| Formula | Space group | System | Theory | Remark | Result | observed |
|---|---|---|---|---|---|---|
| WMoS3Se | Cm | sheet, 1 layer | r2SCAN+D3(BJ) | - | mean nearest-neighbor separation 2.420 Å; z_max − z_min of the atomic positions 3.268 Å; a-axis lattice constant 3.206 Å; b lattice parameter 5.546 Å | - |
| Pt₂SSe₃ | Pm, monoclinic | two-dimensional (2D) nanosheet, 1-layer slab | rev-vdW-DF2 | doubtful | EA 4.80 eV | - |
| β-brass (CuZn) | Pm-3m | - | vdW-DF-cx | doubtful | electronic density of states near the Fermi level (within about 0.4 eV) 0.239 states/eV per atom | - |
| PtAuSn₈ | C222, orthorhombic | - | PET-MAD-S 1.6 (machine-learned potential) | - | average volume per atom 24.8 Å³/atom | - |
| PbSi₃Ge₄ | P4̄m2, tetragonal | neutral Ge vacancy defect (next to 4 Si), supercell size: 32 atoms | DFT-PBEsol | - | electronic density of states near the Fermi level (within about 0.4 eV) 0.211 states/eV per atom | - |
| Fe₂Co(010) surface | Fmmm, orthorhombic | 9.9 Å thick film | DFT-PBEsol | - | magnetic moment per atom 2.30 Bohr magnetons per atom | - |
| IrCoCu2Al4 | Cmm2 | - | DFT-PBE | - | electronic density of states near the Fermi level (within about 0.4 eV) 0.109 states/eV per atom | - |
| Ti₂CN(110) surface | P4/mmm, tetragonal | 8.5 Å thick film | PW91 | - | electronic density of states near the Fermi level (within about 0.2 eV) 0.270 states/eV per atom | - |
| B2 PtAl | - | neutral Al vacancy defect, Pt-rich environment, 32 atoms per supercell | DFT-PBEsol | - | defect formation enthalpy ΔHf -0.49 eV | - |
| InGa₃N₄ | P3m1, trigonal | C incorporated on the N sublattice (site 3 of 4), 25% C-doped | DFT-PBEsol | - | a-axis lattice constant 3.265 Å; c-axis length 10.96 Å; doped-site bond distance d_avg, averaged over the 4 nearest neighbours 2.023 Å; atomic volume change ΔΩ/Ω0 2.452 % | - |
| HfSnTe₃S | Pm, monoclinic | - | r2SCAN+rVV10 | - | electronic density of states near the Fermi level (within about 0.4 eV) 0.249 states/eV per atom | - |
| alpha-potassium acid fluoride(100) surface | I4/mcm, tetragonal | 5.5 Å thick film | DFT-r2SCAN | - | EA 0.96 eV | - |
| La₂Co₃(110) surface | Cmce, orthorhombic | 8.5 Å thick film | DFT-PBEsol | - | surface energy per unit area 1.35 J/m^2 | - |
| HfTiO4 | Pmn21 | (100) surface, 7.8 Å film | DFT-PBE | doubtful: it includes the strain energy of another functional's geometry | surface energy per unit area 0.52 J/m^2 | - |
| Cu₂GaAlO₄(001) surface | Pnnm, orthorhombic | 5.8 Å thick film | LAK | - | ionization energy 4.85 eV | - |
| MgFeF4 | Cmmm | (100) surface, 13.3 Å film | DFT-PBEsol | - | largest local spin magnetic moment μ_spin 3.395 μ_B | - |
| Ga₂AlP₃(100) surface | I4̄m2, tetragonal | 7.7 Å thick film | DFT-PBE | - | ionization energy 5.50 eV | - |
| HfGeTe₄(110) surface | Cmc2₁, orthorhombic | 3.8 Å thick film | DFT-PBE | - | EA 3.77 eV | - |
| PbBr₂ (plumbous bromide) | P6₃mc, hexagonal | neutral Br vacancy defect (site 1 of 2), supercell size: 24 atoms | DFT (LDA) | doubtful: the moment doesn't fit the electron count, so bands are partly filled on this k-mesh | total magnetic moment per cell 0.783 μ_B; largest local spin magnetic moment μ_spin 0.224 μ_B | - |
| ScAuSi | P6̄m2, hexagonal | - | DFT-PBEsol | doubtful: the average over energy may be far from the value at the Fermi level itself, and can even change the other way | electronic density of states near the Fermi level (within about 0.4 eV) 0.380 states/eV per atom | - |
| Pt₄Pd(100) surface | C2/m, monoclinic | 4.0 Å thick film | DFT-r2SCAN | - | calculated band-gap energy 0.00 eV | - |
| Zn₂STe | P3m1, trigonal | - | PET-OMat-S (machine-learned potential) | - | average volume per atom 24.8 Å³/atom | - |
| YSc₂AlN₄ | R3m, rhombohedral | - | DFT-HSE06 | - | calculated largest energy gap near the Fermi level 1.169 eV; calculated energy of the lowest unoccupied state relative to the highest occupied state 1.169 eV | - |
| HfTa₂Mo₃C₆ | Pm, monoclinic | - | DFT (LDA) | - | calculated band-gap energy 0.00 eV | - |
| Hf₅GeN₈ | R3̄m, rhombohedral | - | DFT-PBE | - | formation energy from the elements -1.19 eV/atom | - |
| Janus PtSSe | - | two-dimensional (2D) nanosheet, 3-layer slab | PBE+D3(BJ) | doubtful | workfunction 4.33 eV | - |
| ZrN (zirconium(III) nitride) | P6₃/mmc, hexagonal | - | DFT (LDA) | - | formation energy from the elements -2.16 eV/atom | ZrN (Fm-3m): formation enthalpy = -87 kcal/mol (298 K) |
| ilmenite-type magnesium metagermanate | R3̄, rhombohedral | - | DFT-PBE | doubtful: the cell isn't fully relaxed | calculated smallest direct gap 3.409 eV | MgGeO3 (Pbca): optical gap = 5.68 eV (polycrystal, 295 K, diffuse reflectance) |
| monoclinic LiYO₂ | P2₁/c, monoclinic | - | DFT-PBEsol | - | a-axis lattice constant 6.154 Å; b lattice parameter 6.092 Å; c-axis length 6.250 Å; density ρ 4.162 g cm⁻³; mean nearest-neighbor separation 1.988 Å; angle between the a and c axes of the conventional cell 119.5 degrees | a = 6.116, b = 6.189, c = 6.197 Å (structure determination, on the paper's own axes); LiYO2 (phase not stated): density = 4.12 g/cm³ |
| Li2VO2F | C2/m | (110) surface, 7.9 Å film | PET-OMAD-S (machine-learned potential) | - | surface energy per unit area 1.17 J/m^2 | - |
| GaSe (gallium monoselenide) | - | Hg incorporated on the Ga sublattice in a sheet, 5.56% Hg-doped, at an in-plane biaxial strain of -1% | PBE+D3(BJ) | - | total magnetic moment per cell 0.979 μ_B; largest local spin magnetic moment μ_spin 0.085 μ_B | - |
| AlH3 | Pnnm | (001) surface, 8.6 Å film | HSE06@PBE | - | calculated band-gap energy 3.31 eV | bulk AlH3 (R-3c): optical gap = 3.72 eV (powder, UV-vis diffuse reflectance absorption edge) |